Simulation summary

Mg$_6$SiGe$_2$(001) slab (space group Immm), 6.7 Å film
functional: r2SCAN
remark: doubtful: it includes the strain energy of another functional's geometry
E$_{surf}$: 1.0 J m⁻²

ordered Ge$_{0.5}$Si$_{0.5}$O$_2$ (space group Pmmm), boron on the germanium site (site 2 of 2), 1 in 6
functional: PBE+D3(BJ)
calculated largest eigenvalue gap in the neighborhood of the Fermi level: 2.874 eV
calculated energy gap between occupied and unoccupied states: 0.000 eV

B1 LaS
functional: PBEsol+D3(BJ)
average volume per atom: 24 A^3/atom
measured: volume 24.24 Å³/atom (diffraction)

Cs$_2$FI (space group P4/mbm)
functional: PBEsol
average volume per atom: 39 A^3/atom

MgZnO2 (space group P4/mmm), neutral Zn vacancy, 32-atom cell, from the pure elements
functional: LAK
remark: doubtful: it includes the strain energy of another functional's geometry
defect formation energy: 4.3 eV

ZrN, (10-10)-oriented slab, about 8 Å thick
functional: PBEsol
DOS within ~0.2 eV of E$_F$: 0.383 states/eV per atom

VSb2 (space group I4/mcm), (101) surface, 8.4 Å film
functional: LDA
calculated band gap: 0.0 eV

KCl (space group Pm-3m), Ba substituting for K, 1 in 16
functional: RPBE
net magnetic moment of the simulation cell (spin only): 0.994 μ_B
largest single-site spin moment (m$_{max}$): 0.317 μ_B